Nd2NiO4 (P42/ncm): calculated and measured properties

Volume
- measured: 12.93 Å³/atom (diffraction)
- calculated, r2SCAN+U: 13.16 Å³/atom
- calculated, r2SCAN: 13.06 Å³/atom